| formula | symmetry | system | functional | remark | result | lab value |
|---|---|---|---|---|---|---|
| AgAl3As2Te2 | P-4m2, no. 115 | - | r²SCAN+rVV10, with faces that a learned potential relaxed and DFT didn't | - | E_form of a 5 nm particle from MLFF-relaxed slabs not re-relaxed in DFT -0.322 eV atom⁻¹ | - |
| cesium samarium cadmium selenide (CsSmCdSe3) | Cmcm, no. 63 | (041) face | r²SCAN+rVV10 | - | surface formation energy 0.48 J/m2 | - |
| (11-20) Zn2InSbO6 surface | R3, no. 146 | - | r²SCAN+rVV10 | - | EA (semi-local DFT) 5.63 eV; semi-local DFT ionization potential (IP) 7.58 eV | - |
| lutetium scandium vanadium oxide (Lu15ScV16O64) | I-4m2, no. 119 | - | r2SCAN meta-GGA | - | theoretical density 6.15 g cm⁻³; E_compound − E_competing phases 1 meV atom⁻¹; cohesive energy of the solid 6.63 eV atom⁻¹ | - |
| scandium oxide (Sc2O3) | R-3c, no. 167 | - | DD-RSH-CAM | - | theoretical E_g^dir − E_g (DD-RSH-CAM) 0.17 eV | - |
| barium platinum titanium oxide (Ba4PtTi3O12) | R-3m, no. 166 | - | DFT (PBEsol) | - | incompressibility 137 GPa | - |
| ScRh2Cd | Fm-3m | neutral Rh vacancy, Rh-rich | r2SCAN meta-GGA | - | E_form 0.99 eV | - |
| calcium platinum silicide (CaPtSi3) | I4mm, no. 107 | - | r2SCAN meta-GGA | - | E_form -0.68 eV atom⁻¹ | - |
| ordered ZnSiAs0.5P1.5 | C2, no. 5 | - | r2SCAN meta-GGA | - | E_form -0.37 eV atom⁻¹ | - |
| lithium calcium manganese antimonide (LiCa8Mn15Sb16) | Cm, no. 8 | - | r²SCAN+rVV10 | - | incompressibility 47 GPa | - |
| lutetium bismuth scandium oxide (LuBi16Sc15O48) | R3, no. 146 | - | r²SCANh | - | theoretical electronic band gap 4.27 eV | - |
| AgPS | Pnma | - | an optimally tuned hybrid with spin-orbit coupling | - | theoretical electronic band gap 1.03 eV | - |
| yttrium ruthenium silicide (YRuSi2) | P2_1/m, no. 11 | - | DFT (PBEsol) | - | shear modulus 63 GPa; tensile modulus 164 GPa | - |
| CaAl2Sb2O7 | R32 | - | G₀W₀@r²SCAN | - | theoretical G0W0 band gap 5.44 eV | - |
| CF-type CaAl2O4 | - | - | r2SCAN meta-GGA | - | hole polaron level depth (ε_pol − E_VBM) 2.08 eV; E_ST (hole) 0.732 eV | - |
| WIr31 intermetallic | Pm-3m, no. 221 | - | r2SCAN meta-GGA | - | net magnetic moment μ 0.00 μB per atom | - |
| calcium thallium nitride (Ca3TlN) | Pm-3m, no. 221 | (111) face | r2SCAN meta-GGA | - | surface formation energy 0.93 J/m2 | - |
| TiIr7 intermetallic | Fm-3m, no. 225 | - | r2SCAN meta-GGA | - | net magnetic moment μ 0.00 μB per atom | - |
| CuGeAsSe | R3m | (0001) surface | the study of adsorption in BEEF-vdW (on RPBE's structures) | - | Bayesian error estimate for the COOH adsorption energy (BEEF-vdW) 0.29 eV; BEEF-vdW ensemble standard deviation of E_ads(COOH) − E_ads(HCOO) 0.15 eV; Bayesian error estimate for the HCOO adsorption energy (BEEF-vdW) 0.33 eV | - |
| Sm3Rh8Sn4 intermetallic | Fm-3m, no. 225 | - | r2SCAN meta-GGA | - | theoretical density 10.40 g cm⁻³; E_compound − E_competing phases 34 meV atom⁻¹; N(E_F) 0.48 per eV per atom | - |
| zirconium cobalt silicide (ZrCo2Si2) | I4/mmm, no. 139 | (103) face, slab: large | RPBE | - | E_ads(N) from RPBE -0.84 eV | - |
| PbGa24Si7C8N24 | Cm, no. 8 | - | r²SCANh | - | net magnetic moment μ 0.00 μB per atom | - |
| Ba(AsF6)(BF4) | Pnma, no. 62 | - | r2SCAN meta-GGA | - | hole polaron level depth (ε_pol − E_VBM) 5.54 eV; E_ST (hole) 1.948 eV | - |
| scandium iridium oxide (Sc3IrO7) | Pm, no. 6 | - | r2SCAN meta-GGA | - | cell volume per atom 11.2 Å³ per atom | - |
| hafnium niobium carbide (HfNb2C2) | R-3m, no. 166 | (01-18) face | r²SCAN+rVV10 | - | WF 3.67 eV | - |
| YNi4P2 | P42/mnm | (211) surface | r2SCAN meta-GGA | on (211), N next to Y, H to Ni and Y | E_a(NH3* dissociation, r2SCAN) 0.89 eV; r2SCAN transition-state energy for NH3 dissociation -0.304 eV | - |
| Y3ScO6 | R-3 | O vacancy | the study of a defect (r²SCAN, against HSE06's band edges) | - | defect formation energy for a midgap Fermi level, minimized over the allowed atomic chemical potentials -0.65 eV | - |
| Mg2GaSbO6 | R3, no. 146 | - | r2SCAN meta-GGA | - | theoretical density 5.38 g cm⁻³; E_compound − E_competing phases 28 meV atom⁻¹; cohesive energy of the solid 4.85 eV atom⁻¹ | - |
| SiO2 | Cm, no. 8 | - | HSE06 hybrid DFT | - | theoretical E_g (direct) 7.45 eV | SiO2 (P42/mnm): optical gap 8.75 eV (single crystal, 290 K, optical absorption threshold) |
| niobium molybdenum sulfide (NbMoS4) | Pm, no. 6 | - | rev-vdW-DF2 | - | net magnetic moment μ 0.00 μB per atom | - |
| monoclinic FeAsO4 | P21/c | - | r²SCAN+rVV10 | - | incompressibility 84 GPa | - |
| scandium platinum silicide (Sc2Pt3Si5) | Cmc2_1, no. 36 | (100) face | r2SCAN meta-GGA | - | WF 4.39 eV | - |